Calculations on K2PdC2 [P-3m1] (uniaxial [0001] strain of +1.5%, laterally clamped) with HSE06@PBE yield a calculated band gap Eg of 2.4 eV. In the lab, K2PdC2 (P-3m1) shows an optical gap of 2.55 eV (at the absorption edge's inflection point, at an unstated temperature, by diffuse reflectance, on a powder).
Calculations on B1 potassium iodide (pressure: 3 GPa) with LDA (VWN) yield a calculated band gap Eg of 4.1 eV. Experiment gives KI (rocksalt, Fm-3m) at ambient pressure a band gap of 6.0 eV.
Calculations on ZrPtSi [F-43m] with GW (G0W0 from PBE) yield a calculated band gap Eg of 1.7 eV.
With PBEsol, we obtain for WC-type molybdenum monophosphide (uniaxial [0001] strain of +1.6%, laterally clamped) a calculated band gap Eg of 0.0 eV. Experimentally, unstrained MoP (P-6m2) has a band gap of 0 eV (a metal, no gap).
With revPBE, we obtain for rock-salt strontium monoxide (-3% (001) biaxial strain) a calculated band gap Eg of 3.3 eV. In experiments on unstrained SrO (Fm-3m), the band gap is 5.8 eV.
With PBEsol, we obtain for PbHg2 [P6/mmm] (keeping the NaHg2 lattice) a calculated band gap Eg of 0.0 eV.
Calculations on MgZnSe2 [R-3m] (-2.4% [0001] uniaxial strain) with PBE yield a calculated band gap Eg of 0.3 eV.
Calculations on MoTiGe2Si2 [F222] with r2SCAN yield a calculated band gap Eg of 0.0 eV.